Task: estimate the rev-vdW-DF2 result for zinc-blende InSb (F-43m) (-1.2% strain applied along the [111] axis).
Answer: cell volume per atom 36.4 Å^3/atom
In the lab, unstrained InSb (F-43m) shows a volume of 34.12 Å³/atom (diffraction).

Task: estimate the PET-OMat-S (machine-learned potential) result for Co₄NiMgO₈ (F-43m).
Answer: lowest zone-center optical phonon frequency (negative if imaginary) 180.8 cm⁻¹